Simulation summary

Q: What does r2SCANh give for galena (PbS) (Fm3̄m, No. 225)?
A: The bulk modulus is 60 GPa.
Experiment gives it a bulk modulus of 59.3 GPa (galena).

Task: estimate the HSE06+D3 result for perovskite GdScO₃.
Answer: volume per atom 12 Å³/atom
In experiments on GdScO3 (Pnma), the volume is 12.47 Å³/atom (diffraction).

Q: What does GGA-PBE give for orthorhombic AgNbO₃ (Pbcm, No. 57)?
A: The calculated minimum vertical gap between the valence and conduction bands is 1.96 eV.
When it is measured, the optical gap is 2.8 eV (roughly, at an unstated temperature, by optical absorption, on a polycrystal).

Task: estimate the rev-vdW-DF2 result for CuAl2-type Zr₂Ni.
Answer: isotropic shear modulus 21.7 GPa, isotropic Young's modulus 61.5 GPa, ν (polycrystalline) 0.419, elastic tensor component C11 170 GPa, elastic tensor component C12 129 GPa and elastic tensor component C13 93.4 GPa
In experiments on it, the C11 is 154.77 GPa (single crystal, 293 K), the C12 is 128.2 GPa (single crystal, 293 K) and the C13 is 85 GPa (CuAl2 (C16) type). In experiments on Zr2Ni (I4/mcm), the Young's modulus is 76.82 GPa (polycrystal, film, nanoindentation).

Task: estimate the vdW-DF-cx result for Pb₅S₂I₆ (C2/m, No. 12).
Answer: a-axis lattice constant 14.261 angstrom, lattice constant b 4.418 angstrom, c-axis lattice parameter 14.550 angstrom and beta 97.93 °
Experiment gives it a = 14.338, b = 4.437, c = 14.552 Å (single crystal, single-crystal X-ray diffraction, on the paper's own axes).

Q: What does r2SCAN+D4 give for rock-salt YS?
A: The longitudinal sound speed is 5.92 km s⁻¹, the shear wave velocity is 3.21 km s⁻¹ and the characteristic Debye temperature Θ is 366 K.
Experiment gives YS (Fm-3m) a longitudinal speed of sound of 5794 m/s (NaCl type, polycrystal), a transverse speed of sound of 3.181 km/s (single crystal, isotropic average of ultrasonic single-crystal elastic constants) and a Debye temperature of 370 K (from elastic constants, calculated from measured sound velocities, sound velocity).

Task: estimate the vdW-DF-cx result for CeS (Fm3̄m, No. 225).
Answer: volume per atom 22 Å³/atom
Experimentally, it has a volume of 24.11 Å³/atom (diffraction).

Q: What does r2SCAN+D3 give for rhombohedral Bi₂Se₃?
A: The isotropic shear modulus is 20.2 GPa, the isotropic Young's modulus is 50.2 GPa, the ν (polycrystalline) is 0.245, the elastic tensor component C11 is 84.8 GPa, the elastic tensor component C12 is 23.8 GPa and the elastic tensor component C13 is 18.2 GPa.
As measured, Bi2Se3 (rhombohedral, R-3m) has a Young's modulus of 58.6 GPa (298 K, 360 nm polycrystalline (001)-oriented film on sapphire, nanoindentation).

Q: What does r2SCAN, corrected for spin-orbit coupling give for trirutile MgTa₂O₆?
A: The calculated band-gap energy is 3.4 eV.
In the lab, it shows a band gap of 4.28 eV (absorption edge in optical transmission).

Q: What does G0W0 from r2SCAN give for NiPS3 (C2/m) (on the r2SCAN+rVV10 structure)?
A: The calculated band-gap energy is 2.3 eV.
In the lab, it shows a band gap of 1.6 eV.

Task: estimate the r2SCAN0 result for ZrTe₃O₈ (Ia3̄, No. 206).
Answer: electronic dielectric constant 3.86

Task: estimate the r2SCAN0 result for red bronze KMo₃O₉.
Answer: Mo spin moment 0.00 μB